First-principles data

According to PBE, As5B3Sc2 in Fmm2 (at 0.5 GPa) has a calculated VBM–CBM gap of 0.00 eV.
At the PBEsol level, Ge2SbScTe2 in P4mm (+0.5% biaxial strain in the (001) plane) shows an E(ε) − E(0) of 0.412 meV atom⁻¹ and a mean in-plane stress σ∥ (positive = tensile) of 0.602 GPa.
At the PBEsol level, ordered AlSb0.75As0.25 in P-43m shows a hole effective mass mh* harmonically averaged over directions of 0.175 m_0.
According to PBE, rock-salt lanthanum nitride has a lattice parameter a of 5.311 Å, a ρ_calc of 6.779 g/cc and a mean nearest-neighbor separation of 2.656 Å. Experimentally, LaN (Fm-3m) has a = 5.3 Å (NaCl type) and a density of 6.73 g/cm³ (cubic, 298 K).
At the PBE level, NaBiS2 in P4/mmm shows a ρ_calc of 5.279 g/cc, a mean nearest-neighbor separation of 2.777 Å, a lattice parameter a of 4.095 Å, a c lattice constant of 5.554 Å and a shortest interatomic distance involving Bi of 2.777 Å.
At the PBEsol level, NdTaO4 in P2/c (+1% biaxial strain in the (010) plane) shows a net magnetic moment μ of 0.50 Bohr magnetons per atom.
According to r2SCAN+D3(BJ), γ-silicon nitride in Fd-3m (-1.5% biaxial strain in the (001) plane) has an E(ε) − E(0) of 7.736 meV atom⁻¹ and a mean in-plane stress σ∥ (positive = tensile) of -10.20 GPa.
At the PBE+D3(BJ) level, indium monotelluride in C2/m shows an atomic volume of 30.5 A^3/atom. In experiments on InTe (Fm-3m), the volume is 29.22 Å³/atom (diffraction).
At the GW (G0W0@PBE) level, FePI in Pmn21 (+1% uniaxial strain along [010]) shows a calculated VBM–CBM gap of 0.65 eV.
At the PBE level, α-quartz silica in P3221 (-2.4% uniaxial strain along [0001]) shows a lattice parameter a of 5.044 Å, a c lattice constant of 5.385 Å, a ρ_calc of 2.522 g/cc, a mean nearest-neighbor separation of 1.625 Å, a minimum distance from Si to its nearest neighbors of 1.625 Å and a longest center-to-vertex distance in the Si coordination polyhedron of 1.628 Å. Experiment gives unstrained SiO2 (low quartz (trigonal), P3121) a = 4.91, c = 5.4 Å (low-temperature form, called beta in source). Experiment gives unstrained SiO2 (β-quartz (low-temperature, trigonal), P3121) a density of 2.65 g/cm³ (298 K).
According to PBEsol, Al2AsSb in P3m1 has a lattice parameter a of 4.176 Å, a c lattice constant of 6.889 Å, a ρ_calc of 4.000 g/cc, a mean nearest-neighbor separation of 2.520 Å, a minimum distance from Sb to its nearest neighbors of 2.613 Å and a longest center-to-vertex distance in the Sb coordination polyhedron of 2.669 Å.
At the PBEsol level, O4SiZr in P-4m2 shows an atomic volume of 10.0 A^3/atom. In experiments on O4SiZr (I41/amd), the volume is 10.95 Å³/atom (diffraction).
According to PBE, ordered Ge0.25Si0.75O2 in P2/m (on the lattice of SnSi3O8) has a calculated VBM–CBM gap of 2.54 eV.
At the MACE-MPA-0 (machine-learned potential) level, YScP2 (yttrium scandium phosphide) in P4/mmm (remark: without LO-TO splitting) shows a maximum zone-center phonon frequency (no LO-TO splitting) of 325 cm^-1.
At the GFN1-xTB (tight binding) level, VCo3Si8 (vanadium cobalt silicide) in Cmmm shows an atomic volume of 14.3 A^3/atom.
At the PBEsol level, tetragonal diplatinum silicide (+0.5% biaxial strain in the (001) plane) shows an atomic volume of 15.4 A^3/atom. Measurements on unstrained Pt2Si (I4/mmm) find a volume of 15.49 Å³/atom (diffraction).